When Ge2N2O (space group Cmc21) is calculated with PBEsol, the crystal density is 4.501 g/cm3, the cell parameter a is 9.375 angstrom, the lattice constant b is 5.795 angstrom and the c lattice constant is 5.141 angstrom. When it is measured, a = 9.312, b = 5.755, c = 5.105 Å (time-of-flight neutron diffraction, on the paper's own axes).
When face-centered cubic Cu is calculated with LDA, the crystal density is 9.700 g/cm3, the average nearest-neighbor distance ⟨dNN⟩ is 2.487 angstrom, the cell parameter a is 3.517 angstrom and the mean distance between the copper site and the 12 closest atoms is 2.487 angstrom. Experimentally, it has a density of 8.9 g/cm³ (fcc) and a = 3.62 Å (293 K).